Computed values

Crystal; Symmetry; Case; Functional; Remark; Result; experiment
rock-salt BrK; Fm-3m; at a pressure of 2 GPa; PBEsol+D3(BJ); -; theoretical minimum direct energy gap 4.420 eV; BrK (rock salt, Fm-3m) at ambient pressure: band gap 7.4 eV (mostly low-temperature values)
t-Se; -; -; GGA-PBEsol; doubtful: it relaxed to a cell whose proportions differ from the given one's by over 8%; "C33 105.3 GPa; C44 39.89 GPa; isotropic Poisson ratio (VRH) 0.224"; C33 83.6 GPa (single crystal), C44 18.3 GPa (single crystal), Poisson's ratio 0.27
AsGa3P2; P3m1; lattice fixed to that of In3P2As; GFN1-xTB (tight binding); -; softest optical mode frequency at q = 0 (negative if unstable) 57.63 1/cm; -
InBNP; P3m1; -; SCAN; without LO-TO splitting; ω_max(Γ) 911 1/cm; -
CoZrN2Cl; F222; -; SevenNet-l3i5 (machine-learned potential); doubtful; average volume per atom 15.3 Å³/atom; -
Mo2S8SnZr; P2; -; MS2; -; DOS near E_F (about ±0.4 eV) 0.507 states/eV per atom; -
As5Ga6P; Cm; ε_biax = -0.75% in the (001) plane; MACE-MPA-0+D3(BJ) (machine-learned potential); -; average volume per atom 22.1 Å³/atom; -
Al2In2BiAs2Sb; Pmm2; -3% uniaxial strain along [010], other dimensions held; PET-OMat-S (machine-learned potential); -; "ΔE vs. the undeformed cell 7.354 meV per atom; σ_uniaxial (tensile > 0) -2.583 GPa"; -